cubic InAs (F4̄3m) by revPBE+D3 (remark: without LO-TO splitting) => maximum zone-center phonon frequency (no LO-TO splitting) 213 cm^-1 [experiment: highest zone-centre phonon 217.3 cm⁻¹ (zinc blende, 300 K, Raman)]
strontium iron arsenide SrFe₂As₂ (I4/mmm) by r²SCAN, harmonic (remark: without LO-TO splitting) => maximum zone-center phonon frequency (no LO-TO splitting) 270 cm^-1 [experiment: highest zone-centre phonon 264 cm⁻¹ (tetragonal ThCr2Si2 type, 300 K, polarized Raman scattering)]